Computed values

trigonal AlTaC<sub>2</sub> [P3m1], substitutional germanium on the aluminum site (Ge<sub>Al</sub>), site fraction 1/9 by r²SCAN -> density of states within about 0.4 eV of the Fermi level 0.170 states/eV per atom
trigonal NbMn<sub>8</sub>Ru<sub>3</sub> [P3m1], neutral manganese vacancy (V<sub>Mn</sub>) (site 1 of 4), 36-site supercell, all Δμ = 0 relative to the elemental phases by SCAN+rVV10 (remark: doubtful: it includes the strain energy of another functional's geometry) -> defect formation energy 2.32 eV
tetragonal TiCo<sub>3</sub> [I4/mmm] by PBEsol -> volume 11.3 Å³/atom; vs experiment: TiCo3 (Pm-3m): volume = 11.38 Å³/atom (diffraction)
tetragonal Al<sub>2</sub>BAs<sub>3</sub> [I-4m2], (100) surface, 7.5 Å thin film by HSE06 -> calculated smallest direct gap 1.557 eV
tetragonal TiNbCN [I4<sub>1</sub>md], (110) surface, 6.1 Å thin film by r²SCAN -> mean distance to the nearest neighbour 2.035 Å, distance between the film's outermost nuclei 4.660 Å, shortest distance between two atoms 1.988 Å
cubic Pd<sub>3</sub>In<sub>7</sub> [Im-3m], substitutional cadmium on the indium site (Cd<sub>In</sub>) (4-fold site), site fraction 1/28 by PET-MAD-S 1.6 (machine-learned potential) -> substitution energy 0.19 eV
monoclinic HfCrS<sub>2</sub>Te<sub>2</sub> [P2/m] by LDA (remark: doubtful: the k-mesh, or the interpolation on it, may be too coarse) -> density of states within about 0.2 eV of the Fermi level 0.465 states/eV per atom, spin polarisation near the Fermi level 52.57 %
rhombohedral SnTe<sub>2</sub> [R-3m], sheet, 1L by HSE06+D3(BJ) (remark: doubtful: it includes the strain energy of another functional's geometry) -> energy of formation -0.02 eV/atom
rhombohedral Au<sub>2</sub>Cu<sub>3</sub> [R-3m], neutral gold vacancy (V<sub>Au</sub>), 35-site supercell, μ_Cu at the Cu-rich limit by r²SCAN -> defect formation energy 1.37 eV
monoclinic Ti<sub>5</sub>VC<sub>2</sub>N<sub>4</sub> [Cm], substitutional tungsten on the titanium site (W<sub>Ti</sub>) (site 4 of 5), site fraction 1/15 by LDA (remark: doubtful: it includes the strain energy of another functional's geometry) -> substitution energy 3.48 eV
HfZrC [P3m1] by PBEsol -> energy of formation -0.66 eV/atom
orthorhombic ScCoH<sub>3</sub> [Cmcm] by PBEsol -> bulk modulus 131 GPa
monoclinic Zr<sub>5</sub>Te<sub>2</sub>S<sub>2</sub> [C2/m] by SCAN+rVV10 (remark: doubtful: it includes the strain energy of another functional's geometry) -> energy of formation -1.23 eV/atom
monoclinic V<sub>5</sub>Al<sub>2</sub> [C2/m], (100) surface, 4.6 Å thin film by LDA (remark: doubtful: it includes the strain energy of another functional's geometry) -> surface energy 2.54 J/m2
tetragonal Ag<sub>3</sub>CuAl<sub>2</sub> [P4mm], (110) surface, 8.6 Å thin film by r²SCAN -> surface energy 1.05 J/m2
tetragonal ScRuCoP<sub>2</sub> [I-4m2] by MS0 -> density of states within about 0.2 eV of the Fermi level 0.353 states/eV per atom
orthorhombic Ti<sub>6</sub>NbBi [Amm2] by r²SCAN+SOC -> volume 18.1 Å³/atom
orthorhombic CuAl<sub>2</sub>PSe<sub>2</sub> [F222] by vdW-DF-C09 -> calculated band gap 1.03 eV
Cu8Al3 [C2/m], (100) surface, 4.0 Å film by r²SCAN -> mean distance to the nearest neighbour 2.470 Å, distance between the film's outermost nuclei 3.098 Å, shortest distance between two atoms 2.434 Å
SnZrCl6 [R-3], Sb substituting for Sn, 1 in 4 by LDA (remark: doubtful: it includes the strain energy of another functional's geometry) -> substitution energy 1.81 eV
Zr2TiNbN4 [P4mm], (110) surface, 8.9 Å film by PBEsol -> density of states within about 0.2 eV of the Fermi level 0.393 states/eV per atom
1T-VS<sub>2</sub>, substitutional aluminum on the vanadium site (Al<sub>V</sub>), doped with 11.1% aluminum by PBEsol+DMFT -> largest lasting moment of a d shell in the paramagnet 0.476 μB, largest instantaneous moment of a d shell 1.857 μB
TiS<sub>2</sub>, substitutional bismuth on the sulfur site (Bi<sub>S</sub>) in a sheet, site fraction 1/24 by HSE06 (remark: doubtful: the cell isn't fully relaxed) -> work function 5.39 eV
cubic Ba<sub>2</sub>TiTaO<sub>6</sub> [Fm-3m], neutral tantalum-on-titanium antisite defect (Ta<sub>Ti</sub>), 40-site supercell, all Δμ = 0 relative to the elemental phases by HSE06 (remark: doubtful: it includes the strain energy of another functional's geometry) -> defect formation energy 1.72 eV
Na5CuO2Te [P4/mmm], neutral Na vacancy (14-fold site), 36-atom cell, from the pure elements by r²SCAN -> defect formation energy 2.61 eV
hexagonal Hf<sub>6</sub>Si<sub>2</sub>P [P-62m] by PET-OMat-S (machine-learned potential) -> volume 18.6 Å³/atom
hexagonal SrAgZn [P-62m] by BEEF-vdW -> density of states within about 0.4 eV of the Fermi level 0.631 states/eV per atom
tetragonal CoGe<sub>2</sub> [I4/mcm], (101) surface, 7.5 Å thin film by r²SCAN -> mean distance to the nearest neighbour 2.387 Å, distance between the film's outermost nuclei 6.160 Å, shortest distance between two atoms 2.360 Å
rhombohedral SrCa<sub>2</sub>Zn<sub>2</sub>Ga<sub>7</sub> [R-3m] by PBEsol -> transverse speed of sound in a polycrystal 2.448 km/s, elastic Debye temperature 301.4 K
tetragonal IrRhGa<sub>8</sub>Al<sub>2</sub> [I422] by r²SCAN -> density 7.600 g/cm³, mean distance to the nearest neighbour 2.570 Å, lattice constant a 6.418 Å, lattice constant c 9.619 Å, mean distance from Ir to its 10 nearest neighbours 2.612 Å, mean distance from Rh to its 10 nearest neighbours 2.603 Å
monoclinic Nb<sub>4</sub>CuNiAl<sub>6</sub> [P2/m] by PBEsol -> density of states within about 0.4 eV of the Fermi level 0.518 states/eV per atom, energy of mixing from Nb2CuAl3 and Nb2NiAl3 in the R-3m structure 0.821 meV/atom
tetragonal Zr<sub>2</sub>Co<sub>2</sub>Sn [P4/mbm], (100) surface, 7.1 Å thin film by MGGAC -> density of states within about 0.2 eV of the Fermi level 0.862 states/eV per atom